Simulation summary

Ni3Fe (space group No. 166) (-2% axial strain in the [11-20] direction) was studied in MACE-MPA-0 (machine-learned potential), where its mean atomic volume equals 11.1 Å³/atom. In experiments on unstrained Ni3Fe (Pm-3m), the volume is 11.14 Å³/atom (diffraction).
Ge7C (space group C2/m) (+0.75% biaxial strain in the (001) plane) was studied in GGA-PBEsol, where its mean atomic volume equals 20.1 Å³/atom.
Li8HfO6 (space group No. 148) was studied in GGA-PBEsol, where its mean atomic volume equals 8.9 Å³/atom.
Within PBE+U, Li2GeMn3O8 (space group No. 36) is found to have a mean atomic volume of 10.1 Å³/atom.
Within r2SCAN+D3(BJ), Cu2In3 (space group No. 12) is found to have a mean atomic volume of 18.9 Å³/atom.
Within LAK, SnGe (space group F-43m) is found to have a mean atomic volume of 30.7 Å³/atom.
InGaO3 (space group R3) (R3 order with 88% unlike pairs) was studied in GGA-PBE, where its mean atomic volume equals 11.6 Å³/atom. In the lab, InGaO3 (P63/mmc) shows a volume of 11.42 Å³/atom (diffraction).
La4HfZr2O12 (space group No. 148) was studied in PET-OMat-S (machine-learned potential), where its mean atomic volume equals 14.0 Å³/atom.
Within r²SCAN, Bi5Sb3 (space group No. 160) (P = 4.5 GPa) is found to have a mean atomic volume of 31.4 Å³/atom.
SiGe (space group No. 51) was studied in GGA-PBE, where its mean atomic volume equals 21.9 Å³/atom.
Within SevenNet-0 (machine-learned potential), B3Al5N8 (space group No. 6) is found to have a mean atomic volume of 8.8 Å³/atom.
Within PBE+U, NbMn7O12 (space group No. 8) is found to have a mean atomic volume of 11.3 Å³/atom.
Within GGA-PBEsol, anatase-type ZrO2 (space group No. 141) is found to have a mean atomic volume of 14.1 Å³/atom. Measurements on ZrO2 (P21/c) find a volume of 11.72 Å³/atom (diffraction).
In3GaN4 (space group No. 156) (-1% biaxial strain parallel to (0001)) was studied in GFN1-xTB (tight binding), where its mean atomic volume equals 15.9 Å³/atom.
Within PBE+U, Er4Eu2Al2Si7 (space group No. 12) is found to have a mean atomic volume of 20.7 Å³/atom.
Sr2ZrRuO6 (space group I4/m) (+1.2% biaxial strain in the (001) plane) was studied in GGA-PBEsol, where its mean atomic volume equals 13.0 Å³/atom.
NbMoCo6 (space group No. 187) was studied in SevenNet-0 (machine-learned potential), where its mean atomic volume equals 11.9 Å³/atom.
TaMoGeSi3 (space group No. 38) was studied in BLYP, where its mean atomic volume equals 15.4 Å³/atom.
CoPtNi3Al3 (space group No. 6) was studied in SevenNet-0 (machine-learned potential), where its mean atomic volume equals 12.2 Å³/atom.
Zr2Se3Te (space group No. 164) was studied in PBE+D3(BJ), where its mean atomic volume equals 25.3 Å³/atom.
Within GGA-PBE, CdSnN2 (space group No. 156) (P = 3 GPa) is found to have a mean atomic volume of 16.0 Å³/atom.
Within PET-OMat-S (machine-learned potential), Bi2RuAlO6 (space group P4/mmm) is found to have a mean atomic volume of 11.7 Å³/atom.
zinc-blende GaP (space group F-43m) was studied in GGA-PBE, where its mean atomic volume equals 21.3 Å³/atom. Experimentally, GaP (F-43m) has a volume of 20.24 Å³/atom (diffraction).
Within GGA-PBE, V2NbTa2C5 (space group Immm) (+2.4% uniaxial strain along [010]) is found to have a mean atomic volume of 10.6 Å³/atom.